crystal  symmetry  system  method  remark  result  measured
SnZrS3Te  P3m1  neutral S monovacancy (VS) (site 2 of 3), supercell of 24 atoms  HSE06+D3(BJ)  -  density of states within about 0.4 eV of the Fermi level 0.122 states/eV per atom  -
Rh2Pt  Pnma  (100) surface, 10.8 Å film  GGA-PBEsol  -  density of states within about 0.2 eV of the Fermi level 1.733 states/eV per atom  -
Sc6P2S3O  P-1  neutral Sc monovacancy (VSc) (next to 2 O, 1 P and 3 S), 36-atom supercell, referenced to the pure elements  r²SCAN+D3(BJ)-ATM  -  defect formation energy 1.26 eV  -
Sc3BC3  P4/mmm  (110) facet, film thickness 9.3 Å  DFT-LDA  -  calculated band gap 0.00 eV  -
PdNi4  -  (110) film, about 8 Å thick ({210} on the underlying cubic axes), with Co for the outermost Ni  GGA-PBEsol  -  work function 4.35 eV  -
GaSc5Te4  I4/m  -  GGA-PBEsol  -  bulk modulus 69 GPa  -
ZnRhSr  P4/nmm  -  HSE  doubtful: it includes the strain energy of another functional's geometry  energy of formation -0.47 eV per atom  -
HfRhPtAl  I-4m2  Ta substituting for Hf, 1 in 8  r²SCAN+SOC  -  density of states within about 0.4 eV of the Fermi level 0.416 states/eV per atom  -
FeRhS4  P21/c  (010) surface, 11.0 Å film  HSE  -  net moment 0.17 μB per atom  -
InIrO4  P2/c  -  MS2  -  density of states within about 0.4 eV of the Fermi level 0.700 states/eV per atom  -
Ruddlesden–Popper Ti2Sr3O7  -  -  evGW0@PBEsol  -  calculated widest gap near the Fermi level 3.949 eV; calculated gap between filled and empty levels 3.949 eV  band gap 3.44 eV (powder, 295 K, diffuse reflectance)
Pt4SSe4Te3  Pm  sheet, 2L  r²SCAN  doubtful  work function 4.48 eV  -
SnAu2Mg4  R-3m  -  optB88-vdW  -  density of states within about 0.4 eV of the Fermi level 0.323 states/eV per atom  -
Ti2PS2  R-3m  sheet, 1-layer  HISS  -  density of states within about 0.2 eV of the Fermi level 0.359 states/eV per atom  -
GdSeO3Cl  Pnma  (010) facet, film thickness 3.5 Å  MACE-MPA-0 (machine-learned potential)  -  surface energy 0.48 J/m²  -
Ta3W4Mo2  P-3m1  -  MS-B86bl  -  density of states within about 0.4 eV of the Fermi level 0.499 states/eV per atom  -
ZnBeMgTe3  P3m1  (11-20) facet, film thickness 4.2 Å  r²SCAN  -  ionization potential 5.94 eV  -
Mn2Ge  I4/mmm  -  GGA-PBEsol  -  density of states within about 0.2 eV of the Fermi level 1.133 states/eV per atom; spin polarisation near the Fermi level 30.38 %; largest spin moment on one atom 2.314 μB  -
InLaMgSr  F-43m  (110) facet, film thickness 5.6 Å  r²SCAN  -  work function 2.68 eV  -
NbTaSi  -  (110) film, approximately 9 Å in thickness, {112}-oriented with respect to the parent tetragonal axes  HSE  -  calculated band gap 0.00 eV  -
Au4YCa3  Im-3m  substitutional Na on the Ca site (NaCa), on 1 of 12 sublattice sites  r²SCAN+SOC  -  density of states within about 0.4 eV of the Fermi level 0.549 states/eV per atom  -
MnBr2  P63mc  -  rev-vdW-DF2  -  largest spin moment on one atom 4.404 μB; magnetocrystalline anisotropy (positive for an easy axis) 0.016 meV/atom; magnetocrystalline anisotropy per volume (positive for an easy axis) 0.099 MJ/m³; orbital moment of the most magnetic element 0.011 μB  MnBr2 (trigonal, P-3m1): ordered moment 5 μB (for Mn, 1.35 K)
Sc3GaO  P63/mmc  (10-10) surface, 10.5 Å film  HSE  -  calculated band gap 0.00 eV  -
Al8Zr3Y  P3m1  neutral Al monovacancy (VAl) (site 2 of 4), 36-atom supercell, referenced to the pure elements  WC  doubtful: it includes the strain energy of another functional's geometry  defect formation energy 2.55 eV  -